crystal  symmetry  system  observed  theory  remark  result
InAu5Pr3  Pmn21  -  -  r2SCAN  -  volumetric mass density 11.82 g cm⁻³; signed distance to the hull of all other phases (positive above) 13 meV atom⁻¹; DOS at EF 0.51 per eV per atom
ScRuGa3  Pm-3m  (110) surface  -  RPBE  -  E_ads(H) from RPBE -0.31 eV; ΔE_CO* (RPBE) -1.78 eV; DFT-RPBE adsorption energy of atomic hydrogen minus that of CO 1.47 eV
LuTa3O9  P21/m  -  -  r2SCAN  -  shear modulus G 92 GPa; Young's modulus 231 GPa
Th31Ba  Pm-3m  -  -  PBEsol  -  volume per atom 30.5 A^3/atom
calcium zinc oxysulfide (CaZnOS)  P63mc  Sn_Ca defect  -  the study of a defect (r2SCAN, against HSE06's band edges)  -  energy of formation of the defect with the Fermi energy at the gap centre, in the growth limit that favours it 1.29 eV
(101) In3AgAs2Te2 surface  C2  -  -  HSE06, as a correction to r2SCAN+rVV10  -  HSE06 depth of the valence band maximum below the vacuum level 5.16 eV; electron affinity χ of the lowest-energy surface calculated with HSE06 4.50 eV
Zn2TiZr  P4/mmm  -  -  r2SCAN  -  volume per atom 16.7 A^3/atom
SbAsSe3  Pnma  -  -  HSE06  -  calculated minimum direct band gap 0.98 eV; calculated Eg^SOC 0.89 eV
Ir2Ti6CdSr7O24  P2  -  -  HSE06  -  total magnetic moment per atom 0.00 Bohr magnetons per atom
Mg7Pt2Au2  I4/mmm  (001) surface  -  r2SCAN  -  work function 2.92 eV
Dy2CaTe4  P2/m  -  Dy2CaTe4 (rhombohedral): density 6.08 g/cm³  r2SCAN  -  volumetric mass density 5.98 g cm⁻³; signed distance to the hull of all other phases (positive above) 12 meV atom⁻¹
NiPr2BaO5  Immm  -  -  r2SCAN+U+rVV10  4f moments left out  total magnetic moment per atom 0.00 Bohr magnetons per atom
(0001) CuGeAsS surface  R3m  -  -  r2SCAN+rVV10  -  specific surface energy 0.49 J m-2
Sc31InO64  Cm  -  -  r2SCAN  -  volume per atom 10.6 A^3/atom
CrB-type NbB  Cmcm  (111) surface  NbB (Cmcm): work function 3.61 eV (298 K)  r2SCAN  -  work function 4.17 eV
Pd7B3  P63mc  F_i defect  -  r2SCAN  with the framework broken  single-atom fluorine binding energy in the host 0.32 eV
Zn3Fe13  Pm-3m  -  -  r2SCAN  -  shear modulus G 70 GPa; Young's modulus 185 GPa
Na2Ca2C3O9  Amm2  -  -  r2SCAN  -  total magnetic moment per atom 0.00 Bohr magnetons per atom
(021) Mo16Y15LaO48 surface  Cm  -  -  r2SCAN+U  -  specific surface energy 1.61 J m-2
CdNa2Te2  Ibam  -  -  r2SCAN+rVV10  -  K0 22 GPa
Cu3KS2  C2/m  -  band gap 1.46 eV (powder, UV-vis absorption), density 4.46 g/cm³ (CsAg3S2 type, X-ray density, X-ray diffraction)  r2SCANh  -  calculated minimum direct band gap 1.50 eV; volumetric mass density 4.55 g cm⁻³; signed distance to the hull of all other phases (positive above) 24 meV atom⁻¹
Ta2Ba3O7  I4/mmm  ion: Cu, by: interstitial, directions: 1  -  r2SCAN (on a learned potential's structures, which DFT didn't relax again where its forces were small, with any size correction from that potential's own relaxations)  -  diffusion barrier of interstitial copper along the most favourable path 0.54 eV
(131) AuCdCsS2 surface  Cmme  -  -  r2SCAN  -  specific surface energy 0.34 J m-2
RhGd2Si3  P6/mmm  -  -  r2SCAN  -  ΔHf -0.96 eV/atom